InAg2Lu (Fm-3m, No. 225) by SCAN -> cell volume per atom 19.8 Å3/atom
linzhiite (FeSi2) by HSE06 -> cell volume per atom 12.0 Å3/atom; vs measured: volume = 12.88 Å³/atom (diffraction)
PbCdSb2 (I-42d, No. 122) by HSE06 -> cell volume per atom 36.5 Å3/atom
PtNdMgGe2 (I-4m2, No. 119) by r2SCAN -> cell volume per atom 19.5 Å3/atom
BaSr2Au3O6 (C2/m) by HSE03 -> cell volume per atom 21.1 Å3/atom
AlZn2Ru4Ge (P4/mmm, No. 123) by PBEsol -> cell volume per atom 13.2 Å3/atom
α-BeO, -2.25% uniaxial strain along [0001] by Tersoff (force field) -> cell volume per atom 7.3 Å3/atom; vs measured: unstrained BeO (P63mc): volume = 6.90 Å³/atom (diffraction)
ordered Ba0.8Sr0.2Te (R-3m, No. 166) by rev-vdW-DF2 -> cell volume per atom 42.0 Å3/atom
PbTe (P63/mmc, No. 194) by MS0 -> cell volume per atom 34.4 Å3/atom; vs measured: PbTe (Fm-3m): volume = 33.61 Å³/atom (298 K, diffraction)
Al2GaP3 (I-4m2, No. 119), at 0.5 GPa by PBEsol -> cell volume per atom 20.2 Å3/atom
CuLaBaO4 (I4mm, No. 107) by LDA -> cell volume per atom 13.4 Å3/atom
Hg2SrSi2 (I4/mmm, No. 139) by HSE06 -> cell volume per atom 23.1 Å3/atom
Al2InP2N (P3m1, No. 156) by PET-OMAD-S (machine-learned potential) -> cell volume per atom 18.6 Å3/atom
SnCu2MgSSe3 (Cm, No. 8) by r2SCAN -> cell volume per atom 23.1 Å3/atom
Sn3Si2C3 (Fmm2, No. 42) by TM -> cell volume per atom 17.0 Å3/atom
CsK2At3 (P-3m1) by optB88-vdW -> cell volume per atom 51.6 Å3/atom
NiRuV (P-6m2, No. 187) by PET-OMat-S (machine-learned potential) -> cell volume per atom 12.7 Å3/atom
Ga2Al3PAs4 (Imm2, No. 44), at 2 GPa by optB88-vdW -> cell volume per atom 22.3 Å3/atom
NaLiZnSe2 (P3m1) by PBEsol -> cell volume per atom 20.6 Å3/atom
B2 PdCu (Pm-3m), at 8 GPa by LDA -> cell volume per atom 12.2 Å3/atom; vs measured: PdCu (Pm-3m) at ambient pressure: volume = 13.34 Å³/atom (diffraction)
ZrIrCu (Cmcm) by r2SCAN -> cell volume per atom 16.4 Å3/atom
chalcopyrite GaAgSe2, at 6 GPa by HSE06 -> cell volume per atom 23.0 Å3/atom; vs measured: GaAgSe2 (I-42d) at ambient pressure: volume = 24.26 Å³/atom (diffraction)
Mo2NbZrN4 (Pmm2, No. 25) by PBEsol -> cell volume per atom 10.4 Å3/atom
CuLuSe2 (P3m1) by r2SCAN+SOC -> cell volume per atom 26.5 Å3/atom
InB3Sb2As2 (R3m, No. 160) by HSE06 -> cell volume per atom 19.1 Å3/atom
AlFeGe (P4/nmm, No. 129) by r2SCAN -> cell volume per atom 14.1 Å3/atom
CaPAs (P21/m, No. 11) by PBEsol -> cell volume per atom 20.9 Å3/atom
Zn2Cd3MgSe6 (P1, No. 1) by r2SCAN -> cell volume per atom 26.2 Å3/atom
InCu3 (Pm-3m, No. 221) by PET-OMAD-S (machine-learned potential) -> cell volume per atom 13.6 Å3/atom
AlNb2W (P4/mmm, No. 123) by HSE06 -> cell volume per atom 16.8 Å3/atom
RuNO2F6 (Cmmm, No. 65) by rVV10 -> cell volume per atom 13.0 Å3/atom
AlZn2Pt (P63/mmc, No. 194) by PBEsol -> cell volume per atom 15.3 Å3/atom